{"compound": "SrCaC₂O₆", "space_group": "No. 26", "system": "+2.25% equibiaxial strain in (001)", "method": "r2SCAN+D4", "calculated smallest direct gap [eV]": 5.486}
{"compound": "GeSi₅", "space_group": "No. 44", "system": "uniaxial [001] strain of +2%", "method": "GFN1-xTB (tight binding)", "calculated smallest direct gap [eV]": 0.839}
{"compound": "zinc-blende CdS", "space_group": "F-43m", "system": "-0.5% biaxial strain in the (001) plane", "method": "DFT (PBE)", "calculated smallest direct gap [eV]": 1.031, "measured": "unstrained CdS (zincblende, F-43m): band gap = 2.53 eV (0 K, direct)"}
{"compound": "MgCd₂ZnO₄", "space_group": "No. 156", "system": "-1.2% equibiaxial strain in (101̄0)", "method": "hybrid DFT (HSE06)", "calculated smallest direct gap [eV]": 1.492}
{"compound": "wurtzite GaAs", "space_group": "P63mc", "method": "GW (G0W0@PBE)", "calculated smallest direct gap [eV]": 0.928, "measured": "GaAs (zincblende, F-43m): band gap = 1.43 eV"}
{"compound": "ZnAl₂O₄ spinel", "space_group": "No. 227", "system": "uniaxial [111] strain of +2.25%", "method": "DFT (PBE)", "calculated smallest direct gap [eV]": 3.912}
{"compound": "Cu₄OS", "space_group": "No. 215", "method": "GW (G0W0@LDA)", "calculated smallest direct gap [eV]": 1.741}
{"compound": "SrTiN₂", "space_group": "No. 129", "method": "hybrid DFT (HSE06)", "calculated smallest direct gap [eV]": 1.910, "measured": "band gap = 1.63 eV (polycrystal, optical absorption edge)"}
{"compound": "HgCdSe2", "space_group": "P3m1", "system": "on the lattice of HgZnSe2", "method": "PBE0", "calculated smallest direct gap [eV]": 1.527}
{"compound": "ZnAg6Cl8", "space_group": "Fm-3m", "method": "HSE06@PBE", "calculated smallest direct gap [eV]": 2.620}
{"compound": "perovskite MgGeO₃", "space_group": "No. 62", "method": "HSE06@PBE", "calculated smallest direct gap [eV]": 4.687, "measured": "MgGeO3 (Pbca): optical gap = 5.68 eV (polycrystal, 295 K, diffuse reflectance)"}
{"compound": "ordered Ga₀.₅Al₀.₅N", "space_group": "No. 160", "system": "+1% equibiaxial strain in (112̄0)", "method": "HSE06@PBE", "calculated smallest direct gap [eV]": 3.821}
{"compound": "Ga₄TeSeS₂", "space_group": "No. 156", "method": "HSE06@PBE", "calculated smallest direct gap [eV]": 1.047}
{"compound": "WMoTe4", "space_group": "P-6m2", "method": "DFT (LDA)", "calculated smallest direct gap [eV]": 0.868}
{"compound": "Ge3Si3N8", "space_group": "P-6", "method": "GLLB-SC", "calculated smallest direct gap [eV]": 4.838}
{"compound": "Na3As-type Na₃Sb", "method": "HSE06@PBE", "calculated smallest direct gap [eV]": 1.055, "measured": "band gap = 1.1 eV (hexagonal, Na3As type, n-type)"}